{"formula": "Cd4SeTe3", "sg": "P3m1", "xc": "PBE", "remark": "without LO-TO splitting", "top optical phonon [cm-1]": 173}
{"formula": "PbSnI4", "sg": "R-3m", "xc": "rev-vdW-DF2", "hole mass (harmonic mean over directions) [m_e]": 0.848}
{"formula": "α-GeSe", "xc": "GW (G₀W₀@PBEsol)", "calculated smallest direct gap [eV]": 1.176, "experiment": "smallest direct gap 1.15 eV (single crystal, room-temperature absorption)"}
{"formula": "orthorhombic GeSi2O6", "sg": "C222", "case": "12 GPa", "xc": "GW (G₀W₀@PBE)", "calculated band gap [eV]": 7.91}
{"formula": "β-GeBr4", "case": "3 GPa", "xc": "HSE06@PBE", "calculated smallest direct gap [eV]": 3.993}
{"formula": "trigonal Ti3Zr3C4", "sg": "P3m1", "xc": "PBEsol", "remark": "doubtful", "lattice constant c [Å]": 15.73}
{"formula": "ZnCl2", "case": "ultrathin sheet", "xc": "PBEsol", "electron affinity [eV]": 3.10}
{"formula": "tetragonal Sn3Sr2BaO9", "sg": "P4/mmm", "case": "ε_biax = +3% in the (001) plane, all other strains zero", "xc": "PBE", "calculated band gap [eV]": 0.24}